Calculated properties

Mo2S3 (P21/m), -1.2% biaxial strain in the (100) plane by DFT-PBE → V/N 16.4 Å3/atom; vs lab value: unstrained Mo2S3 (P21/m): volume 16.48 Å³/atom (diffraction)
Hf₂S (P6₃/mmc), at 12 GPa by DFT-PBE → V/N 18.0 Å3/atom
WGa₂B₂ (Imm2) by MACE-MPA-0 (machine-learned potential) → V/N 12.5 Å3/atom
InGaAs2 (P3m1) by PET-OMat-S (machine-learned potential) → V/N 26.8 Å3/atom
BaCaTi₂O₆ (Amm2) by SevenNet-0 (machine-learned potential) → V/N 13.4 Å3/atom
wurtzite CuCl by GFN1-xTB (tight binding) → V/N 20.9 Å3/atom; vs lab value: volume 21.25 Å³/atom (diffraction)
VNbCSi (R3m), -1% biaxial strain in the (0001) plane by DFT-PBE → V/N 12.9 Å3/atom
Zn₂SnSiO₆ (R3) by MACE-MPA-0 (machine-learned potential) → V/N 10.2 Å3/atom
ordered Sn₀.₅Ge₀.₂₅Si₀.₂₅ (Pmm2), +1% biaxial strain in the (001) plane by DFT-PBE → V/N 29.5 Å3/atom
LiMnO₂ (P-1) by CHGNet 0.3.0 (machine-learned potential) → V/N 9.7 Å3/atom; vs lab value: LiMnO2 (Pmmn): volume 9.23 Å³/atom (diffraction)
WTeMo₂O₁₂ (Cm) by optB88-vdW → V/N 14.4 Å3/atom
GeZnSSe (P-6m2), at 3 GPa by DFT (LDA) → V/N 22.3 Å3/atom